According to DFT-r2SCAN, Mg2 Pb1 [Fm-3m] (at 2 gigapascals) has a volume of 25.3 Å3/atom. Measurements on Mg2 Pb1 (Fm-3m) at ambient pressure find a volume of 26.38 Å³/atom (293 K, diffraction).
According to DFT-PBE, Bi2 Pt3 Se2 [I2_13] (+2% [110] uniaxial strain) has a volume of 23.4 Å3/atom.
At the PBE+U level, Gd2 P3 Pt7 Si1 [I-4m2] shows a volume of 17.2 Å3/atom.
According to SevenNet-l3i5 (machine-learned potential), matlockite (PbFCl) [P4/nmm] has a volume of 21.1 Å3/atom. In the lab, PbFCl (P4/nmm) shows a volume of 20.40 Å³/atom (diffraction).
At the PBE+D3 level, Ag2 Se1 [Pn-3m] (remark: doubtful) shows a volume of 29.6 Å3/atom. In the lab, Ag2 Se1 (P212121) shows a volume of 19.86 Å³/atom (290 K, diffraction).
According to PBE+D3(BJ), Se2 Zr1 [Fm-3m] has a volume of 23.1 Å3/atom.
According to PBEsol+D3(BJ), Ge1 O4 Si1 [I4_1md] has a volume of 8.6 Å3/atom.
According to DFT (LDA), rocksalt BaTe (+1.2% [001] uniaxial strain) has a volume of 41.0 Å3/atom. When unstrained BaTe (Fm-3m) is measured, the volume is 42.62 Å³/atom (diffraction).
According to DFT-r2SCAN, rocksalt InTe (under biaxial strain of -0.5% in the (001) plane) has a volume of 30.1 Å3/atom. Experiment gives unstrained InTe (Fm-3m) a volume of 29.22 Å³/atom (diffraction).
At the PET-OMat-S (machine-learned potential) level, Ba2BiTaO6 [P4/mmm] (at 8 GPa) shows a volume of 15.4 Å3/atom.
At the DFT-PBE level, Ru2NiSi6 [Immm] shows a volume of 14.4 Å3/atom.
According to GFN1-xTB (tight binding), Al3 As5 Ga3 N1 [Pm] (-2.4% [001] uniaxial strain) has a volume of 20.4 Å3/atom.
At the DFT-r2SCAN level, cubic Mg2Sn shows a volume of 25.6 Å3/atom. As measured, Mg2Sn (Fm-3m) has a volume of 25.73 Å³/atom (diffraction).
At the SevenNet-0 (machine-learned potential) level, C3 Hf1 Si2 [P3m1] shows a volume of 12.1 Å3/atom.
At the CHGNet 0.3.0 (machine-learned potential) level, Mo (at 3 gigapascals) shows a volume of 15.7 Å3/atom. Experimentally, Mo (Im-3m) at ambient pressure has a volume of 15.57 Å³/atom (diffraction).
At the PET-OMat-S (machine-learned potential) level, L21 CuNi2Sn shows a volume of 13.3 Å3/atom. In the lab, it shows a volume of 13.05 Å³/atom (diffraction).
At the PBEsol+U level, Ba2 O6 Sn1 Ti1 [Fm-3m] shows a volume of 13.6 Å3/atom.
According to BLYP, Al2 Ga3 Sb5 [R3m] (at 1.5 gigapascals) has a volume of 31.2 Å3/atom.
According to DFT-PBE, fcc Fe [Fm-3m] (remark: not the ground state) has a volume of 10.5 Å3/atom. Experiment gives Fe (Fm-3m) a volume of 11.58 Å³/atom (diffraction).
According to DFT-PBE, Al3 Ga1 Se6 [R3] has a volume of 21.3 Å3/atom.
At the DFT-PBEsol level, Ge1 Mg1 O3 [C2/m] (under biaxial strain of -2% in the (001) plane) shows a volume of 10.5 Å3/atom. In experiments on unstrained Ge1 Mg1 O3 (C2/c), the volume is 10.88 Å³/atom (293 K, diffraction).
According to DFT-PBEsol, Co2 Ge1 Ni2 Si3 [Pm] (under biaxial strain of -4.5% in the (100) plane) has a volume of 11.4 Å3/atom.
At the DFT-PBE level, orthorhombic ZnGeN2 [Pna21] shows a volume of 11.8 Å3/atom. Experimentally, it has a volume of 11.40 Å³/atom (diffraction).
At the DFT-PBE level, Co2 Fe1 Mn1 Ni4 [Pmm2] (+2% [100] uniaxial strain) shows a volume of 11.3 Å3/atom.